Computed values

Compound	Space group	System	Method	Remark	Result	observed
Cd3ZnO4	Pmn21	Hg substituting for Zn, 1 in 4	GGA-PBEsol	-	substitution energy 2.58 eV	-
Y8RuCu2	#12	(100) surface, 8.1 Å thin film	SG4	-	density of states within about 0.2 eV of the Fermi level 1.096 states/eV per atom	-
Nb2CrFe3	#166	Sb_Cr center, site fraction 1/4	mTASK	doubtful	density of states within about 0.4 eV of the Fermi level 0.716 states/eV per atom; spin polarisation near the Fermi level -2.52 %; net spin moment of the cell 26.08 μB; largest spin moment on one atom 2.664 μB	-
Ta2W3	R-3m	(10-11) surface, 15.0 Å film	SG4	doubtful: it includes the strain energy of another functional's geometry	surface energy 3.89 J/m2	-
In4GaAs3Sb2	#8	V_In^0 center (site 2 of 4), 30-atom simulation cell, with respect to the elemental phases	PET-OMat-S (machine-learned potential)	-	formation energy 2.56 eV	-
beta-MoB2	-	W_Mo center, site fraction 1/8	r²SCAN	-	substitution energy 0.28 eV	-
Ca3Pt3Cu	#63	Zn_Cu center, site fraction 1/6	optPBE-vdW	doubtful: it includes the strain energy of another functional's geometry	substitution energy -0.58 eV	-
half-Heusler HfRuSb	-	(110) surface, 17.7 Å thin film	HSE	-	work function 4.04 eV	-
ScAlO3 perovskite	Pnma	La substituting for Sc, 1 in 8	DSH	-	calculated widest gap near the Fermi level 8.075 eV; calculated gap between filled and empty levels 8.075 eV	-
W3VS7Te	#156	v_W^0 center (site 3 of 3), 36-atom simulation cell	r2SCAN+D3(BJ)-ATM	-	density of states within about 0.4 eV of the Fermi level 0.158 states/eV per atom; spin polarisation near the Fermi level -33.32 %; net spin moment of the cell 2.994 μB; largest spin moment on one atom 0.903 μB	-
CuRhSiS4	Imma	-	GGA-PBEsol	-	calculated widest gap near the Fermi level 0.883 eV; calculated gap between filled and empty levels 0.883 eV	-
ZrAg5	#12	(100) surface, 13.1 Å thin film	SCAN+rVV10	doubtful: it includes the strain energy of another functional's geometry	surface energy 1.44 J/m2	-
NaGeP	#186	-	GGA-PBEsol	-	calculated smallest direct gap 1.338 eV	-
wolframite-type NiMoO4	#13	Mn_Ni center, site fraction 1/4	r²SCAN	not the ground state	lattice constant a 4.614 Å; lattice constant b 5.677 Å; lattice constant c 4.882 Å; mean distance from the doped site to its 6 nearest neighbours 2.091 Å; change in volume per atom 1.636 %	-
Y2Sc4Ge3O2	#139	Si_Ge center (9-fold site), doped with 16.7% silicon	GGA-PBEsol	-	density of states within about 0.4 eV of the Fermi level 0.512 states/eV per atom	-
In2AlP3	#4	V_P^0 center (next to 3 Al and 1 In), 24-atom simulation cell, with respect to the elemental phases	PET-OMat-S (machine-learned potential)	-	formation energy 3.30 eV	-
HfRuCoAl	#216	(110) surface, 8.6 Å thin film	MS-PBEl	doubtful: it includes the strain energy of another functional's geometry	surface energy 2.53 J/m2	-
TiSiO4	Pmmm	-	revTPSS	-	hole mass (harmonic mean over directions) 1.971 m_e	-
CdHg4Te5	#44	-	r²SCAN	-	formation energy -0.27 eV/atom	-
TaNiGa	#187	-	PET-OMat-S (machine-learned potential)	-	shear modulus (Hill average) 85.43 GPa; Young's modulus (Hill average) 220.6 GPa; elastic constant C11 305.3 GPa; elastic constant C12 118.0 GPa; elastic constant C13 118.6 GPa; elastic constant C33 267.1 GPa	-
MgTi2C	#160	N_C center, site fraction 1/7	BEEF-vdW	doubtful: it includes the strain energy of another functional's geometry	substitution energy -1.73 eV	-
ZrGeO4	#15	-	MS2	-	calculated widest gap near the Fermi level 4.326 eV; calculated gap between filled and empty levels 4.326 eV	-
delta-Pd2Al3	P-3m1	Ge substituting for Pd, 5.56% Ge	rev-vdW-DF2	-	density of states within about 0.4 eV of the Fermi level 0.221 states/eV per atom	-
π-phase Mg3FeAl9Si5	-	Zn_Al center (3-fold site), site fraction 1/18	GGA-PBEsol	-	density of states within about 0.4 eV of the Fermi level 0.241 states/eV per atom	-
HgZn3Te4	#8	(010) surface, 10.9 Å thin film	r²SCAN	-	calculated smallest direct gap 1.616 eV	-
NaMoF6	#225	-	r²SCAN	-	volume 17.9 Å³/atom	volume = 17.19 Å³/atom (diffraction)
Ag2Cu3F8	#12	(110) surface, 5.1 Å thin film	HSE	-	magnetic moment 0.23 μB/atom	-
TaMo3Se7Cl	P1	middle pair	r2SCAN+D3(BJ)	doubtful: the cell, or its vacuum, may be too small for this result	interaction energy of the pair (negative for attraction) 0.486 eV	-
Ga4AlAsSb4	Cm	(010) surface, 6.4 Å film	HSE	-	calculated band gap 0.58 eV	-
Sc4In3N7	Imm2	C substituting for N (site 3 of 7), 1 in 14	MACE-MPA-0 (machine-learned potential)	-	substitution energy 2.91 eV	-
RuPt4Pd3	#139	Pd_Ru^0 center, 32-atom simulation cell	r²SCAN	-	density of states within about 0.4 eV of the Fermi level 1.411 states/eV per atom	-
Al2B3As3Sb2	#5	Sn_Al center (site 2 of 2), site fraction 1/10	SCAN+rVV10	doubtful: it includes the strain energy of another functional's geometry	substitution energy 1.93 eV	-